First-principles data

monoclinic Al2SbP (Cm) by HSE03 => calculated energy gap 1.56 eV
tetragonal rubidium tetrachlorocadmate (Rb2CdCl4) (I4/mmm), (100) slab, 7.8 Å thick film by r2SCAN => calculated energy gap 3.84 eV
monoclinic MoW3S5TeSe2 (Pm) by GW (G0W0 from PBE) => calculated energy gap 1.23 eV
rhombohedral Sb2SeTe2 (R3m) by LAK => calculated energy gap 0.17 eV; vs experiment: Sb2SeTe2 (alloy, R-3m): band gap = 0.38 eV (4.2 K, infrared transmission)
monoclinic GeSiO4 (Cc), (010) slab, 4.4 Å thick film by HSE06@PBE => calculated energy gap 6.07 eV
rhombohedral Y2TeO6 (R-3), (10-11) slab, 14.7 Å thick film by PBEsol => calculated energy gap 2.87 eV
CuPt-type GaInP2, (11-20) slab, 6.0 Å thick film by LDA => calculated energy gap 0.53 eV; vs experiment: bulk Ga0.5In0.5P (CuPt-ordered, R3m): band gap = 1.85 eV (298 K, ordered alloy, smallest gap observed)
tetragonal AlIn5N6 (P-4m2) by SCAN => calculated energy gap 0.26 eV
PdInSn2 (P-3m1) by PBE => calculated energy gap 0.00 eV
orthorhombic TaVCaSrO6 (Pmmm) by r2SCAN => calculated energy gap 0.00 eV
monoclinic Cd2Mg2Te3Se (C2) by revTPSS => calculated energy gap 1.72 eV
η2-CuAl by WC => calculated energy gap 0.00 eV; vs experiment: band gap = 0 eV (metallic, no gap)
monoclinic Al6S7 (P21/m) by r2SCAN => calculated energy gap 0.19 eV
monoclinic Sn4TiS10 (C2/m), 2D form, 2-layer-thick film by LAK => calculated energy gap 1.21 eV
Sn4As3 (R-3m), (10-11) surface, 10.6 Å film by r2SCAN => calculated energy gap 0.00 eV; vs experiment: bulk Sn4As3 (laitakarite type, R-3m): band gap = 0 eV (a metal, no gap)
GeBiSbSe4, sheet by PBE (remark: doubtful: so small a gap may close between the k-points) => calculated energy gap 0.03 eV